Task: estimate the DFT (PBE) result for SnGeSi6 (P-42m) (at 1 GPa) (remark: doubtful: the gap is so narrow that the bands may be crossed or inverted).
Answer: computed band gap 0.12 eV

Q: What does PBE+U give for MnS (R-3m, no. 166)?
A: The largest spin moment on one atom is 4.500 μB.
When MnS (α, Fm-3m) is measured, the ordered moment is 5 μB (for Mn, low temperature, neutron diffraction).

Q: What does DFT (PBE) give for Tl2AuInCl6 (P-3m1)?
A: The density is 4.931 g/cm³, the mean distance to the nearest neighbour is 2.711 Å, the lattice constant a is 7.285 Å, the lattice constant c is 6.838 Å and the mean distance from the Au site to its 6 nearest neighbours is 2.812 Å.

Task: estimate the Stillinger-Weber (force field) result for Cd5HgSe6 (Cm) (+2.4% uniaxial strain along [100]).
Answer: volume 28.1 Å³ per atom

Task: estimate the rigid-ion Morse (force field) result for MgZn4O5 (I-4m2) (remark: without LO-TO splitting).
Answer: highest zone-center phonon frequency 683 cm⁻¹

Task: estimate the DFT (PBEsol) result for ZnNiV (Imm2, no. 44).
Answer: volume 12.0 Å³ per atom

Task: estimate the PBE0@PBE result for RbCs3F4 (Cmmm, no. 65) (uniaxial strain ε = +0.75% along [100]).
Answer: computed smallest direct gap 7.990 eV

Q: What does GLLB-SC give for Ga2AlBAs4 (Pm) (at 1.5 GPa)?
A: The computed band gap is 0.92 eV.

Q: What does r²SCAN+rVV10 give for SrPbZr2O6 (P4/mmm) (on the lattice of SrCaZr2O6)?
A: The computed smallest direct gap is 3.645 eV.

Task: estimate the PBE0@PBE result for a freestanding sheet of AlCl3 (strained +1% along both in-plane axes).
Answer: computed band gap 7.89 eV

Q: What does TASK give for TiSiO4 (P21/c)?
A: The mean electron effective mass is 1.63 electron masses.

Q: What does DFT (PBEsol) give for Fe2RbO6 (Fd-3m, no. 227)?
A: The net magnetic moment is 0.77 μB per atom.

Q: What does PET-MAD-S 1.6 (machine-learned potential) give for Hf3Ti4N7 (R-3m)?
A: The elastic constant C44 is 185.0 GPa, the Poisson's ratio (Hill average) is 0.253, the longitudinal speed of sound in a polycrystal is 6.836 km/s, the transverse speed of sound in a polycrystal is 3.929 km/s and the elastic Debye temperature is 594.4 K.

Task: estimate the vdW-DF-cx result for In3GaN4 (Cm) (remark: doubtful: it includes the strain energy of another functional's geometry).
Answer: formation energy -0.24 eV per atom

Task: estimate the GW (G0W0@PBE) result for ZrHf2S6 (R-3, no. 148) (+2% biaxial (0001) strain at constant perpendicular cell length).
Answer: computed smallest direct gap 2.420 eV

Q: What does MACE-MPA-0 (machine-learned potential) give for InScN2 (P4/mmm, no. 123)?
A: The volume is 12.3 Å³ per atom.

Q: What does MACE-MPA-0 (machine-learned potential) give for HfTiO4 (I-4m2) (-2.4% biaxial strain in the (001) plane)?
A: The volume is 12.8 Å³ per atom.

Task: estimate the DFT (PBE) result for GeSi2N4 (P21/m, no. 11) ((001) plane strained biaxially by -0.8%).
Answer: volume 11.2 Å³ per atom

Task: estimate the HSEsol result for a freestanding sheet of HfWTe4 (strained +1.5% along both in-plane axes).
Answer: work function 5.54 eV

Task: estimate the DFT-LDA result for SnSi5Ge6 (Pm, no. 6) (uniaxial strain ε = -0.8% along [100]) (remark: doubtful: the gap is so narrow that the bands may be inverted).
Answer: hole mass (harmonic mean over directions) 0.130 m_e

Q: What does DFT-LDA give for Al2Y3 (P42/mnm, no. 136)?
A: The density of states within about 0.4 eV of the Fermi level is 1.166 states/eV per atom.

Task: estimate the PBE+D3(BJ) result for Ge2S3Se (P3m1, no. 156).
Answer: formation energy -0.28 eV per atom

Q: What does DFT (PBEsol) give for Al6GaSb7 (I-4m2, no. 119) ((001) plane strained biaxially by +0.5%)?
A: The strain normal to the (001) plane is -0.501 %.

Q: What does SevenNet-0+D3(BJ) (machine-learned potential) give for Sc2ZnS2Se2 (Cmm2, no. 35) (in the unit cell of ZnAl2S2Se2)?
A: The lowest optical phonon at the zone centre (negative if imaginary) is 46.96 cm⁻¹.

Q: What does BLYP give for Cd2Ni3Co3N2 (Pmmm, no. 47)?
A: The computed band gap is 0.00 eV.

Q: What does DFT (PBEsol) give for Al2GaScN4 (Pm, no. 6) (remark: doubtful)?
A: The hole mass (harmonic mean over directions) is 1.504 m_e.

Q: What does DFT-LDA give for GaAl2As3 (I-4m2, no. 119)?
A: The lowest optical phonon at the zone centre (negative if imaginary) is 79.06 cm⁻¹.

Task: estimate the MACE-MPA-0 (machine-learned potential) result for GaP ((001) plane strained biaxially by +0.8%).
Answer: lowest optical phonon at the zone centre (negative if imaginary) 325.7 cm⁻¹

Q: What does DFT-LDA give for ZrO2 (C2/m, no. 12)?
A: The computed smallest direct gap is 4.600 eV.
Experimentally, ZrO2 (monoclinic, P21/c) has a smallest direct gap of 5.3 eV (electron energy loss spectroscopy).

Q: What does HSE06@PBE give for WSSe (P3m1, no. 156) ((0001) plane strained biaxially by +0.8%)?
A: The computed smallest direct gap is 1.650 eV.
As measured, WSSe (alloy, P63/mmc) has an optical gap of 1.77 eV (1 layer, micro-photoluminescence peak).

Q: What does DFT (PBEsol) give for NiLiO2 (C2/m, no. 12) ((100) plane strained biaxially by +1.5%)?
A: The lattice constant b is 2.814 Å, the lattice constant c is 5.114 Å and the density is 4.801 g/cm³.
Measurements on unstrained NiLiO2 (layered, R-3m) find a density of 4.8 g/cm³ (theoretical (crystallographic) density).

Task: estimate the PBE+U result for Ga10Ni2Gd (Cmcm, no. 63).
Answer: lattice constant a 8.974 Å, lattice constant b 10.07 Å and lattice constant c 9.646 Å